DFT results

Q: What does PBE give for Zr5CuPb3 intermetallic [#193] (at 1 GPa) (remark: without LO-TO splitting)?
A: The top zone-centre optical mode is 227 1/cm.

Task: estimate the PW91 result for fluorite TiO2 [Fm-3m].
Answer: volume 9.4 Å³/atom
In experiments on TiO2 (P42/mnm), the volume is 10.41 Å³/atom (diffraction).

Q: What does PBE give for a sheet of AuC12 (remark: doubtful)?
A: The electron work function is 4.52 eV.

Q: What does PBE give for antifluorite K2Se [Fm-3m] (remark: without LO-TO splitting)?
A: The top zone-centre optical mode is 118 1/cm.

Task: estimate the SevenNet-0 (machine-learned potential) result for Na2NbSbO6 [#148].
Answer: isotropic shear modulus μ (Hill approximation) 71.32 GPa, Hill-averaged Young's modulus 181.6 GPa, Voigt-Reuss-Hill Poisson ratio ν_VRH 0.273, speed of sound (longitudinal, polycrystalline) 6.854 km s⁻¹, transverse elastic wave velocity in the polycrystal 3.831 km s⁻¹ and Debye temperature from elastic wave velocities 551.7 K

Q: What does PET-OMat-S (machine-learned potential) give for AgScO2 (silver scandium oxide) [#166]?
A: The volume is 12.9 Å³/atom.

Q: What does PBE give for Tl2LiInCl6 (thallium lithium indium chloride) [#164]?
A: The lattice parameter a is 7.227 Å, the unit-cell parameter c is 6.371 Å, the theoretical density is 4.283 g/cm^3, the average nearest-neighbor distance is 2.707 Å, the shortest In–X distance (X in the first shell) is 2.540 Å and the longest In bond length in the first coordination shell is 2.540 Å.

Q: What does Stillinger-Weber (force field) give for Cd3Hg3S5Se [P3m1] (-3% biaxial strain in the (0001) plane)?
A: The strain energy per atom is 18.07 meV/atom and the average in-plane stress (σxx + σyy)/2 (tensile > 0) is -3.904 GPa.

Q: What does PBE give for CoPd [P-6m2]?
A: The density of states within about 0.2 eV of the Fermi energy is 1.046 states/eV per atom, the ⟨vF⟩ is 3.324 10⁵ m/s, the spin polarization near EF is -73.33 % and the highest spin magnetic moment among all atomic sites is 1.976 μB.
Experiment gives CoPd (phase not stated) an ordered moment of 1.97 μB (for Co, neutron diffraction).

Task: estimate the PBE result for LaScSi2O7 [#5] (at 16 GPa).
Answer: volume 11.6 Å³/atom

Task: estimate the rVV10 result for Na2PtH6 (sodium platinum hydride) [#225] (+3% biaxial strain in the (001) plane, other dimensions held).
Answer: strain energy per atom 3.128 meV/atom and average in-plane stress (σxx + σyy)/2 (tensile > 0) 1.655 GPa

Q: What does r²SCAN give for Pt3PdFe3 [R3]?
A: The net magnetic moment μ is 1.53 Bohr magnetons per atom.

Q: What does MACE-MPA-0 (machine-learned potential) give for 4H-carborundum (+2% biaxial strain in the (11-20) plane)?
A: The strain energy per atom is 13.34 meV/atom and the average in-plane stress (σxx + σyy)/2 (tensile > 0) is 9.863 GPa.

Task: estimate the r2SCAN+D3(BJ) result for indium(II) sulfide (InS) [#160].
Answer: volume 26.4 Å³/atom
As measured, InS (Pnnm) has a volume of 23.29 Å³/atom (diffraction).

Q: What does r²SCAN give for TlBiCr2O6 (thallium bismuth chromium oxide) [#25]?
A: The ΔHf is -1.64 eV/atom.

Task: estimate the PBE result for CoNiCu intermetallic [#44] (+3.6% shear strain between [010] and [100]).
Answer: net magnetic moment μ 0.76 Bohr magnetons per atom

Q: What does PBE give for LuV6Si6 (lutetium vanadium silicide) [#191]?
A: The volume is 14.5 Å³/atom.

Q: What does PBEsol give for MgRh2Al [Fm-3m]?
A: The lowest Γ-point phonon frequency excluding acoustic modes (imaginary reported as negative) is 194.5 1/cm.

Q: What does PBEsol give for Ti3MoN4 [Cmmm]?
A: The lowest Γ-point phonon frequency excluding acoustic modes (imaginary reported as negative) is -94.37 1/cm.

Q: What does PET-OMAD-S (machine-learned potential) give for ZrTa2C3 (zirconium tantalum carbide) [#164]?
A: The lowest Γ-point phonon frequency excluding acoustic modes (imaginary reported as negative) is 110.1 1/cm.

Q: What does r²SCAN give for InGaAlP3 (indium gallium aluminum phosphide) [#156]?
A: The volume is 22.2 Å³/atom.

Q: What does PBE0 give for Janus SnSSe [P3m1]?
A: The computed minimum direct energy gap is 2.596 eV.

Q: What does rev-vdW-DF2 give for copper aluminum selenide (CuAlSe2) [#38]?
A: The theoretical density is 5.061 g/cm^3, the average nearest-neighbor distance is 2.500 Å, the lattice parameter a is 3.543 Å, the b-axis lattice constant is 3.541 Å, the unit-cell parameter c is 12.99 Å and the ⟨d⟩ from the Se site to its 5 NNs is 2.581 Å.
In the lab, CuAlSe2 (chalcopyrite, I-42d) shows a density of 4.7 g/cm³.

Task: estimate the GFN1-xTB (tight binding) result for Al7P4As3 [Cm].
Answer: isotropic shear modulus μ (Hill approximation) 34.13 GPa and Hill-averaged Young's modulus 87.92 GPa